Computed values

When ZnAl2Se4 (C2, monoclinic) is calculated with DFT (r2SCAN), the calculated band gap Eg is 2.9 eV. As measured, ZnAl2Se4 (I-4) has a band gap of 3.52 eV (13 K, optical energy gap).
When a LaPd2Sb2(100) slab (P4/nmm, tetragonal) (film thickness 9.4 Å) is calculated with DFT-PBE, the calculated band gap Eg is 0.0 eV. Experiment gives bulk LaPd2Sb2 (P4/nmm) a band gap of 0 eV (a metal, no gap).
When HgGaAlTe4 (C2, monoclinic) is calculated with HSE06+D3(BJ), the calculated band gap Eg is 1.9 eV.
When a Na2Be2O3(001) slab (P2_1/c, monoclinic) (film thickness 12.3 Å) is calculated with r2SCAN+D3(BJ), the calculated band gap Eg is 3.7 eV.
When the (100) surface of Zr2SiGe (Pmn21) (9.6 Å film) is calculated with DFT (LDA), the calculated band gap Eg is 0.0 eV.
We ran PBE+D3(BJ) on Sn3Se2S4 (P-1, triclinic) and found that its calculated band gap Eg is 0.9 eV.
We ran hybrid DFT (HSE06) on a sheet of InGaS2 (R3m) (3 layers) and found that its calculated band gap Eg is 2.0 eV.
When a sheet of InGa2Se2S is calculated with DFT-PBEsol, the calculated band gap Eg is 1.9 eV.
When a thin (10-10)-oriented layer of Ti (thickness ~14 Å, Mo replacing the outermost Ti atoms) is calculated with DFT (LDA), the calculated band gap Eg is 0.0 eV.
We ran DFT-PBE on a CeRuPO(100) slab (P4/nmm, tetragonal) (film thickness 6.0 Å) and found that its calculated band gap Eg is 0.0 eV. When bulk CeRuPO (ZrCuSiAs type, P4/nmm) is measured, the band gap is 0 eV (a metal, no gap).
When PbSnI4 (P2/m, monoclinic) is calculated with HSE06@PBE, the calculated band gap Eg is 2.5 eV.
We ran PBE+D3(BJ) on GeBi2I2 (R-3m, rhombohedral) and found that its calculated band gap Eg is 0.0 eV.